First-principles data

SnAl2Sr3O9 [P-3m1], Al-site Si (SiAl), 25% Si-doped; GGA-PBEsol (remark: doubtful: the average over energy may be far from the value at the Fermi level itself, and can even change the other way); density of states within about 0.4 eV of the Fermi level: 0.480 states/eV per atom
K2PbW2O8 [R-3m]; GGA-PBEsol; hole mass (harmonic mean over directions): 1.121 m_e
Ca4Al3Si [Pmm2], neutral Ca vacancy (next to 3 Al and 4 Si), 32-atom cell; r²SCAN; density of states within about 0.4 eV of the Fermi level: 0.569 states/eV per atom
RuTa4(110) surface [I4/m], film thickness 10.2 Å; rev-vdW-DF2 (remark: doubtful: it includes the strain energy of another functional's geometry); surface energy: 3.4 J/m2
Pt2Pd8Sn [C2/m]; MACE-MPA-0 (machine-learned potential) (remark: without LO-TO splitting); top optical phonon: 185 cm-1
Ti2C [I4_1/amd], C-site N (NC), 1 in every 8 substituted; AM05; density of states within about 0.4 eV of the Fermi level: 0.534 states/eV per atom
Ga6Ni4Ba [P-6m2], neutral vacant Ga site (VGa) (11-fold site), 33-atom supercell, referenced to the pure elements; r2SCAN+rVV10; defect formation energy: 2.3 eV
AlAg2Y3(10-10) surface [P-3m1], film thickness 8.7 Å; r2SCAN+SOC; density of states within about 0.2 eV of the Fermi level: 0.737 states/eV per atom
Au3SnBi3 [R-3], (10-11) surface, 13.6 Å film; HSE12s; density of states within about 0.2 eV of the Fermi level: 0.361 states/eV per atom
PbI2 [P3m1], 2D sheet, 3 monolayers; r²SCAN; calculated band gap: 2.8 eV; vs measured: PbI2 (R-3m): band gap = 2.8 eV (film, 2 layers, scanning tunnelling spectroscopy)
Al3In5As8 [R3m], As-site S (SAs) (site 3 of 8), 1 in every 24 substituted; HSE06 (remark: doubtful: it includes the strain energy of another functional's geometry); substitution energy: 0.7 eV
Cs5H4Br [C2/m], (110) surface, 13.0 Å film; BEEF-vdW; ionization energy: 3.3 eV
Cd2MgCl6 [C2/m]; r2SCAN+D3(BJ); calculated smallest direct gap: 4.587 eV
InP [P42/mnm], (100) surface, 17.9 Å film; PET-OMat-S (machine-learned potential); surface energy: 0.4 J/m2; vs measured: InP (F-43m): surface energy = 0.86 J/m² ((110) face, fracture surface energy)
MnAgO2 [C2/m]; LDA (remark: not the ground state); net moment: 1.0 μB/atom
Pt2IrZr [P4/mmm], Zr-site Na (NaZr), 1 in every 8 substituted; r²SCAN; lattice constant a: 3.963 Å; lattice constant c: 4.033 Å; mean distance from the doped site to its 12 nearest neighbours: 2.825 Å; change in volume per atom: -0.670 %
SnGe [Cm], neutral H in an interstitial position (H_i), supercell of 36 atoms; GGA-PBEsol; density of states within about 0.4 eV of the Fermi level: 0.161 states/eV per atom
Rb2H2SeO2Cl4 [Cmc2_1], neutral Li in an interstitial position (Li_i), 44-atom supercell, referenced to the pure elements; r²SCAN; defect formation energy: -1.9 eV
SnCdCu2Te4 [I-42m]; B1WC; calculated gap between filled and empty levels: 0.644 eV
MgAg2SiTe4 [I-42m]; GGA-PBEsol (remark: without LO-TO splitting); top optical phonon: 348 cm-1
La2RuSi [R3m], (11-20) surface, 4.2 Å film; PBEsol+DMFT; calculated band gap: 0.0 eV
La2CoPtGe4 [Amm2]; HSE12s; calculated band gap: 0.0 eV
Cs3CoH6 [Fm-3m], (110) surface, 12.4 Å film; r²SCAN; ionization energy: 2.4 eV
Mo3NbS3Se5 [Cm]; HSE06+D3(BJ) (remark: doubtful: the average over energy may be far from the value at the Fermi level itself, and can even change the other way); density of states within about 0.4 eV of the Fermi level: 0.227 states/eV per atom